Calculated properties

compound  symmetry  case  method  remark  m$_e$* [mₑ]  measured
ordered Mg$_{0.5}$Zn$_{0.5}$S$_{0.5}$Se$_{0.5}$  P3m1  +2.4% biaxial strain in the (0001) plane, other dimensions held  PBEsol  -  0.14  -
cubic cesium lead bromide  -  +4.5% shear strain between [110] and [001]  PBEsol+D3(BJ)  doubtful: the result may have an error that comes from the set-up or the analysis  0.22  -
Na2CsScF6  I4/m  -  LDA  -  0.58  -
CuCrO$_2$ (cuprous chromite)  C2/m  +1% biaxial strain in the (001) plane  PBEsol+U  -  0.87  -
Ga3BP4  R3m  -  LDA  -  0.26  -
B$_5$P$_3$As$_2$  R3m  -  r2SCAN  -  0.31  -
In$_4$Ga$_3$BN$_8$  Pm  -  RPBE  -  0.08  -
Na$_2$YSe$_2$F  Cmmm  -  PBEsol  -  0.35  -
Sc2GaAlN4  Imm2  -  PBEsol  doubtful  0.26  -
ordered Sn$_{0.1}$Si$_{0.4}$Ge$_{0.5}$  I-4  -0.8% uniaxial strain along [001]  PBEsol  -  0.26  -
ZrP$_2$S$_6$  Fdd2  -  r2SCAN  -  1.86  -
wurtzite GaP  P63mc  -1% biaxial strain in the (0001) plane  RPBE  doubtful  0.19  GaP (F-43m): electron mass = 0.25 m_e (n-type, cyclotron mass, B along [100], pulsed-field cyclotron resonance)
alpha-zinc phosphide  P4$_2$/nmc  -  PBE  -  0.15  -
ordered W$_{0.75}$Mo$_{0.25}$Se$_{1.5}$Te$_{0.5}$  Pmm2  +1.8% shear strain between [010] and [001]  optB88-vdW  -  0.65  -
10H-zinc sulphide  -  -  r2SCAN  -  0.20  ZnS (phase not stated): electron mass = 0.28 m_e (at Γ)
Be3ZnO4  Amm2  +1.2% shear strain between [001] and [010]  PBEsol  -  0.47  -
InGa$_4$YN$_6$  P3m1  -1% biaxial strain in the (0001) plane  GLLB-SC  -  0.19  -
ordered Ca$_{0.5}$Sr$_{0.5}$TiO$_3$  P4/mmm  -  RPBE  -  0.58  -
Ca$_2$SnO$_4$ (calcium orthostannate)  Pbam  -  BLYP  -  0.38  -
KNaZn2F6  Fm-3m  +1.5% uniaxial strain along [001]  PW91  -  0.46  -
NaBr (sodium bromide)  Pm-3m  on the lattice of NaCl  PBEsol  -  0.27  -
NaLaHfSnO$_6$  I-4  +1.6% uniaxial strain along [110], other dimensions held  r2SCAN  doubtful  0.79  -
InAl$_2$B$_2$N$_5$  R3m  -  PBEsol  -  0.47  -
γ-copper iodide  F-43m  -  PBEsol  -  0.14  electron mass = 0.3 m_e (quoted handbook value)